Simulation summary

trigonal CaGeSeO6 [P312] was studied in SevenNet-0 (machine-learned potential), where its shear modulus (Hill average) equals 55.17 GPa, its Young's modulus (Hill average) equals 141.6 GPa, its elastic constant C11 equals 258.0 GPa, its elastic constant C12 equals 109.4 GPa, its elastic constant C13 equals 52.22 GPa and its elastic constant C33 equals 125.3 GPa.
Within vdW-DF, LiSi [P3m1] is found to have a volume of 18.4 Å³/atom. In experiments on LiSi (I41/a), the volume is 15.70 Å³/atom (293 K, diffraction).
Within GW (G₀W₀@r2SCAN), monoclinic RbSnSe2F [P21/m] is found to have a calculated band gap of 2.30 eV.
orthorhombic IrAsTe [Pmn21] (biaxially strained by +2% in the (100) plane) was studied in hybrid DFT (HSE06), where its energy relative to the unstrained cell equals 14.76 meV/atom and its mean in-plane stress, positive in tension equals 5.611 GPa.
cubic HfRuTe [F-43m] was studied in DFT-PBEsol (remark: without LO-TO splitting), where its top optical phonon equals 210 cm-1.
Within SevenNet-0 (machine-learned potential), hexagonal V4InC2Sb [P-6m2] is found to have a shear modulus (Hill average) of 46.83 GPa, a Young's modulus (Hill average) of 127.4 GPa, an elastic constant C11 of 217.9 GPa, an elastic constant C12 of 135.7 GPa, an elastic constant C13 of 108.7 GPa and an elastic constant C33 of 225.5 GPa.
CaWO4 [I41/a] (-0.75% biaxial strain in the (001) plane) was studied in DFT (r2SCAN), where its calculated band gap equals 4.60 eV.
Within OFR2, orthorhombic ZrGe [Cmcm] is found to have a volume of 18.5 Å³/atom.
Within DFT (r2SCAN), Mg3Zn2S3Se2 [R3m] (-1.5% uniaxial strain along [1-100]) (remark: without LO-TO splitting) is found to have a top optical phonon of 392 cm-1.
Within DFT (LDA), BC8 Ge is found to have a volume of 20.9 Å³/atom. In the lab, Ge (Fd-3m) shows a volume of 22.64 Å³/atom (298 K, diffraction).
Within hybrid DFT (HSE06), monoclinic Sr2IrCd [Cm] (biaxially strained by +2.25% in the (001) plane) (remark: without LO-TO splitting) is found to have a top optical phonon of 153 cm-1.
Within rSCAN, tetragonal TiMoWAl [P4mm] is found to have a density of states within about 0.2 eV of the Fermi level of 0.506 states/eV per atom and a mean Fermi velocity of 3.071 10⁵ m/s.
Heusler MnFe2Si ([110], [001] shear strain component = +1.2%) was studied in v2-sregTM, where its density of states within about 0.2 eV of the Fermi level equals 0.977 states/eV per atom, its mean Fermi velocity equals 1.327 10⁵ m/s, its spin polarisation near the Fermi level equals 99.06 % and its largest spin moment on one atom equals 2.414 μB.
Within GW (G₀W₀@r2SCAN), K5PS [P4/mmm] is found to have a calculated smallest direct gap of 1.686 eV.
monoclinic SrSnSe2 [Cm] was studied in GLLB-SC, where its calculated band gap equals 0.87 eV.
monoclinic FrNa2I2Br [Cm] was studied in PET-MAD-S 1.6 (machine-learned potential), where its energy of formation equals -1.71 eV/atom.
CuZn2As2O8 [P-1] was studied in DFT-PBEsol, where its largest spin moment on one atom equals 0.616 μB.
Within hybrid DFT (HSE06), monoclinic ordered Pb2HgSeTe0.5S1.5 [C2] is found to have a calculated band gap of 0.88 eV.
Within TASK, TlSe-type KInS2 is found to have a hole mass (harmonic mean over directions) of 1.120 m_e.
Within DFT-PBEsol, cubic CsLi2Sb [Fm-3m] (remark: doubtful: the cell is unstable against strain in DFT) is found to have an elastic constant C11 of 62.02 GPa, an elastic constant C12 of 4.62 GPa and an elastic constant C44 of -10.23 GPa.
monoclinic Mg6Ti2NbPb3 [C2/m] was studied in SevenNet-0 (machine-learned potential), where its transverse speed of sound in a polycrystal equals 1.626 km/s and its elastic Debye temperature equals 196.7 K.
Within r2SCAN+SOC, orthorhombic TaNb2C2 [Immm] is found to have a volume of 13.0 Å³/atom.
Within DFT (LDA), B3 BeS (-2% uniaxial strain parallel to [110]) is found to have a calculated band gap of 2.63 eV. When unstrained BeS (F-43m) is measured, the band gap is 5.5 eV.
rock-salt AlN (biaxially strained by -1% in the (111) plane) was studied in N12, where its calculated smallest direct gap equals 6.205 eV. Measurements on AlN (F-43m) find a smallest direct gap of 5.93 eV (film, spectroscopic ellipsometry).